Calculated properties

barium lanthanum titanium oxide (BaLaTi2O5) (P4/mmm, no. 123) / r2SCAN / density of states within about 0.4 eV of the Fermi level: 0.358 states/eV per atom
barium magnesium silicide (BaMgSi) (Pnma, no. 62) / HSE06 / calculated band gap: 0.36 eV
strontium tantalum gallium oxide (Sr3TaGa2O9) (P-3m1, no. 164), Si on the Ga site (Si_Ga), 1 in every 4 substituted / r2SCAN / substitution energy: -4.32 eV
iridium platinum telluride (IrPtTe6) (R-3, no. 148) / optB88-vdW / density of states within about 0.4 eV of the Fermi level: 0.416 states/eV per atom
CaMg2Au2 intermetallic (P2/m, no. 10), Pd on the Au site (Pd_Au), 1 in every 12 substituted / r²SCAN+rVV10 / substitution energy: 0.04 eV
Ti3Co2Cu intermetallic (P4/mmm, no. 123), (110) slab, 8.3 Å slab / r2SCAN (remark: doubtful: it includes the strain energy of another functional's geometry) / surface energy: 2.03 J/m²
monoclinic WO3 (P21/c, no. 14), Sr on the W site (Sr_W) (site 2 of 2), 1 in every 8 substituted / PBEsol / net spin moment of the cell: 2 μB / largest spin moment on one atom: 0.902 μB
Hg5 Se1 Te5 Zn1 (P1, no. 1), neutral Hg monovacancy (V_Hg) (site 2 of 5), 36-site supercell, all Δμ = 0 relative to the elemental phases / PBEsol / formation energy: 1.36 eV
enargite-type copper selenophosphate, substitutional B on the Cu site (site 2 of 2), 16.7% B / mBJ / calculated widest gap near the Fermi level: 1.157 eV / calculated gap between filled and empty levels: 0.000 eV; vs observed: undoped Cu3PSe4 (Pmn21): band gap 1.35 eV (optical band gap)
ScZn4Ga2 (P2/m) / PBEsol / density of states within about 0.4 eV of the Fermi level: 0.312 states/eV per atom
barium thallium antimonide (BaTlSb) (P63mc, no. 186), (10-10) slab, 16.7 Å slab / HSE06 / electron affinity: 2.62 eV
Ba3MgAg2 intermetallic (P4/mmm, no. 123) / HSE06 / density of states within about 0.2 eV of the Fermi level: 0.900 states/eV per atom
LaZrSbO6 (P312), (11-20) surface, 5.4 Å film / r²SCAN+D3(BJ)-ATM / surface energy: 1.30 J/m²
TaW2Mo intermetallic (Immm, no. 71), (010) slab, 8.9 Å slab / r²SCAN+SOC / surface energy: 3.27 J/m²
Cs3AlGa2Bi3H3 (R3) / r2SCAN / volume: 30.2 Å³ per atom
MgIn8 (I4/mmm), (001) surface, 9.8 Å film / PBEsol (remark: doubtful) / surface energy: 0.41 J/m²